orthorhombic BiSbSe<sub>3</sub> / an optimally tuned hybrid (PBE-based) / tuned percentage of short-range HF exchange: 23.2 % / WF spread Ω for the orbital used to tune the hybrid: 3.28 Å²
scheelite-type praseodymium(III) arsenate / HSE06 with spin-orbit coupling where it matters, at 300 K (remark: without spin-orbit coupling) / HSE06 electron DOS mass: 0.79 m₀
Bi<sub>4</sub>GeTe<sub>7</sub> [#164] / r²SCAN+D4 / heat of formation: -0.2 eV atom⁻¹; vs experiment: formation enthalpy -0.2001 eV/atom (powder, 298 K, EMF of concentration cells)
stannite Cu2HgGeTe4 [I-42m] / r²SCAN+rVV10 / relative area of the {001} form in the equilibrium morphology: 9.7 %
V3Si2O8 [Pc] / r²SCAN+U / total magnetic moment per atom: 0.0 Bohr magnetons per atom
SmY<sub>15</sub>O<sub>24</sub> [#5] / DFT-r2SCAN / volume per atom: 15 A^3/atom
La<sub>2</sub>ZnBi<sub>4</sub>(113) slab [#115] / r²SCAN+rVV10 / γ<sub>surf</sub>: 0.8 J/m^2
HfCl [R-3m], (0001) surface / DFT-r2SCAN / WF: 3.3 eV
Cu<sub>2</sub>Ga<sub>2</sub>TeS<sub>3</sub> [#5] / DFT-HSE06 / theoretical band gap: 1.8 eV
body-centered cubic elemental sodium / DFT-r2SCAN / B<sub>0</sub>: 8 GPa; vs experiment: bulk modulus 6.2 GPa (298 K, isothermal)
Fe<sub>5</sub>B<sub>2</sub> [#65], S<sub>i</sub> / DFT-r2SCAN / E<sub>b</sub> of one added S atom: -2.86 eV / relaxation volume of one S interstitial: 19.6 Å³ / change in the cell's net magnetic moment due to a single sulfur interstitial: 0.16 μ_B
Fe<sub>2</sub>Pd [#227], B<sub>i</sub> / DFT-r2SCAN / E<sub>b</sub> of one added B atom: -1.09 eV / relaxation volume of one B interstitial: 9.7 Å³ / change in the cell's net magnetic moment due to a single boron interstitial: -1.53 μ_B
Mo<sub>3</sub>Si<sub>4</sub> [#139], dilute Bi impurity / DFT-r2SCAN / Bi solution enthalpy: 3.18 eV / heat of solution of bismuth at its solubility limit: 3.18 eV / volume change per Bi solute atom: 12.9 Å³
Ca<sub>2</sub>Al<sub>2</sub>Sn<sub>2</sub>O<sub>9</sub> [#60] / DFT-r2SCAN / heat of formation: -2.8 eV atom⁻¹
KNbSBr<sub>4</sub> [#5] / HSE06+D3 / total magnetic moment per atom: 0.0 Bohr magnetons per atom
Sc<sub>3</sub>RhO [#63] / DFT-r2SCAN / mean linear thermal expansion coefficient at 300 K within the full quasi-harmonic approximation (r2SCAN): 13.3 ×10⁻⁶ K⁻¹ / proportion of the positive part of the thermal expansion coefficient α at 300 K cancelled by phonons with Grüneisen parameter γ < 0, from the r2SCAN functional: 0.00 %